DFT results

With GW (G0W0 from r²SCAN), we obtain for BeHg3S4 [I-42m] (+1% biaxial strain in (001), no Poisson relaxation) a calculated E_g of 1.27 eV.
With PET-OMat-S (machine-learned potential), we obtain for Sr2Ru4Si3Ge [Amm2] a polycrystalline transverse sound velocity of 2.994 km s⁻¹ and an elastic Debye temperature θ_D of 369.2 K.
With r²SCAN-L, we obtain for VTaNb [I4mm] a density of states within about 0.2 eV of the Fermi energy of 1.603 states/eV per atom and a Fermi velocity averaged over the Fermi surface of 3.773 10⁵ m/s.
Calculations on AuIn3As2Te2 [P-4m2] (+2.25% shear strain between [110] and [001]) with PET-OMat-S (machine-learned potential) (remark: without LO-TO splitting) yield an ω_max(Γ) of 197 cm-1.
Calculations on Sc5CuS8 [F-43m] with r²SCAN yield a V/N of 21.1 Å³/atom.
Calculations on stishovite (SiO2) [P42/mnm] (-2% uniaxial strain along [100]) with GGA-PBEsol (remark: without LO-TO splitting) yield an ω_max(Γ) of 938 cm-1. Measurements on unstrained SiO2 (rutile (stishovite), P42/mnm) find a highest zone-centre phonon of 967 cm⁻¹ (Raman scattering).
Calculations on K2CdCl2Br2 [I4/mmm] (lattice parameters set to Rb2CdCl2Br2 values) with GGA-PBEsol yield a calculated E_g of 2.76 eV.
Calculations on HfZrTiMnAl3 [P3m1] with LDA+SOC yield a density of states within about 0.4 eV of the Fermi energy of 0.844 states/eV per atom, a maximum site-projected spin moment of 1.914 μ_B and a magnitude of the largest atomic orbital magnetic moment of 0.021 μ_B.
With rev-vdW-DF2, we obtain for LuSbTe [I4/mmm] an E_f of -0.93 eV per atom.
With WC, we obtain for AgInSiSe4 [I-4] a V/N of 24.8 Å³/atom.
With r²SCAN+SOC, we obtain for Mo2IrNi [Pmm2] a V/N of 13.9 Å³/atom.
Calculations on Mg3ZnS3Te [Pm] with SevenNet-0 (machine-learned potential) yield a V/N of 24.6 Å³/atom.
Calculations on cadmium(II) oxide (CdO) [I4/m] with r²SCAN yield a frequency of the lowest Γ-point optical mode (negative values denote imaginary frequencies) of 34.14 cm-1, an isotropic average of the lattice thermal conductivity tensor at 300 K of 3.649 W m-1 K-1, a 300 K lattice thermal conductivity (LTC) transverse to the c axis of 3.386 W m-1 K-1, a c-axis lattice thermal conductivity at 300 K of 4.176 W m-1 K-1 and an average lattice thermal conductivity of the isotopically pure crystal at 300 K of 3.694 W m-1 K-1.
Calculations on chalcopyrite zinc tin nitride [I-42d] with GW (G0W0 from r²SCAN) yield a calculated E_g of 0.95 eV.
Calculations on LuCuSi [P63mc] (+3% (0001) biaxial strain) with HSEsol (remark: without LO-TO splitting) yield an ω_max(Γ) of 289 cm-1.
Calculations on Sr2LaAl9 [R-3m] with HSE12+SOC yield a density of states within about 0.4 eV of the Fermi energy of 0.359 states/eV per atom.